Computed values

At the r2SCAN, of the electrons alone, at long wavelengths level, Na3InCl4 (R3m) shows a refractive index n of 1.870 and a birefringence of 0.032. According to HSE06+D3, Sc3AsSe2Cl2 (Immm) has a calculated band-gap energy of 0.90 eV. According to DFT-r2SCAN, SrMgSn3 (I4mm) has a mean atomic volume of 30.2 Å3/atom. At the DFT-r2SCAN level, RbAsF4 (C2/c) shows a magnetic moment per atom of 0.00 μB/atom. According to DFT-r2SCAN, breyite (calcium metasilicate) (remark: without LO-TO splitting) has a maximum zone-center phonon frequency (no LO-TO splitting) of 1055 1/cm. At the DFT-r2SCAN level, BaPt3Ge (P4mm) shows an E_f of -0.77 eV atom⁻¹. Experiment gives K2MgH4 (I4/mmm) a volume of 15.82 Å³/atom (diffraction). At the HSE06+D3 level, K2MgH4 (I4/mmm) shows a mean atomic volume of 14.5 Å3/atom. At the DFT-r2SCAN level, Hf3Zr3NiTe2 (Amm2) shows a magnetic moment per atom of 0.00 μB/atom. According to DFT-r2SCAN, KLi2BN2 (I4/mmm) has an E_f of -0.85 eV atom⁻¹. At the PBEsol, Reuss's bound at 300 K level, Yb2InGe2 (P4/mbm) shows a Reuss-averaged bulk modulus at 300 K (PBEsol) of 58.3 GPa. According to DFT-r2SCAN, PtGeS (P21/m) has an E_f of -0.47 eV atom⁻¹. According to DFT-r2SCAN, LiWO2(PO4) (P1) has a magnetic moment per atom of 0.00 μB/atom. At the r2SCAN+rVV10 level, nickel selenate (NiSeO4) (Cmcm) shows a magnetic moment per atom of 0.00 μB/atom. According to DFT-r2SCAN, CaPb3Te4 (Pm-3m) has a calculated band-gap energy of 1.15 eV. At the DFT-r2SCAN level, FeAuSe2 (I-42d) shows a largest atomic magnetic moment of 3.41 μ_B and a saturation magnetic polarisation Js of 0.00 T. According to r2SCAN+U, with Yb²⁺ and U = 5 eV, YbRu2P2 (I4/mmm) (U: 5, valence: 2) has a r2SCAN+U bandgap with 4f electrons treated as valence of 0.00 eV. According to a symmetry test for polarity (on r2SCAN+U's structure), elpasolite Rb2KFeF6 has an intrinsic coercive field of 0.0 MV/cm. According to vdW-DF3-opt2, ScOCl (Pmmn) has a magnetic moment per atom of 0.00 μB/atom. According to DD-r2SCANH with spin-orbit coupling, KAsH2 (C2) has an offset of the lowest direct gap above the band gap computed with DD-r²SCANH of 0.00 eV. At the DD-r2SCANH with spin-orbit coupling level, KNa2(IO3)3 (P3c1) shows a calculated band-gap energy of 5.25 eV. At the optB86b-vdW level, CaSeO2 (P3) shows an E_f of -1.86 eV atom⁻¹. According to DFT-r2SCAN, BaGa (Pm-3m) has an E_f of -0.36 eV atom⁻¹. At the DFT-HSE06 level, NaAlBrCl3 (Cm) shows a calculated band-gap energy of 5.70 eV. According to DFT-r2SCAN, Ga2AlSb3 (Imm2) has a magnetic moment per atom of 0.00 μB/atom. According to r2SCAN+rVV10, PtZrSe4 (P2/c) has a mean atomic volume of 23.8 Å3/atom. At the r2SCAN, from the Fermi surface level, La2CI (P63/mmc) shows an average unscreened plasma frequency of 2.80 eV. According to anisotropic Eliashberg theory in r2SCAN, KNb4O6 (P4/mmm) has a superconducting transition temperature from anisotropic Eliashberg theory with the r2SCAN functional of 5.9 K. At the r2SCAN, of the electrons alone, at long wavelengths level, GeBrCl (Pnma) shows a birefringence of 0.340 and a refractive index n of 2.172. At the r2SCAN with independent particles and HSE06's gap, where absorption reaches 1 per μm level, BiAuO2 (P21/m) (gap: HSE06, wavelength: 589, thickness: 500) (remark: by direct transitions alone, 0.66 eV above the indirect gap) shows a photon energy at α = 1 × 10⁴ cm⁻¹ of 2.51 eV. At the a learned potential, harmonic, on a structure that the potential relaxed and DFT didn't level, trisodium phosphate (Na3PO4) (P21/m) shows a MLIP-predicted lowest ω_opt(Γ) (< 0 if imaginary) of 64 1/cm, a ML-potential frequency of the top Gamma-point phonon excluding the LO shift of 1095 1/cm, a minimum phonon frequency over cell-doubling q-points with a machine-learned interatomic potential (negative values denote imaginary frequencies) of 26 1/cm, a wavenumber of the largest imaginary mode from a machine-learned force field (written as negative, 0 if absent) of 0 1/cm, a phonon ω_max (MLIP) of 1140 1/cm and an average vibrational frequency calculated with a machine-learned force field of 401 1/cm. In experiments on MgSe (F-43m), the band gap is 4.05 eV (zinc blende, 300 K). At the r2SCAN+rVV10 level, zincblende magnesium selenide (F-43m) shows a calculated direct gap Eg^dir of 3.30 eV. According to linear response in PBEsol, Sc3BeAl3Ge2 (P-62m) has a total EPC strength of 0.27.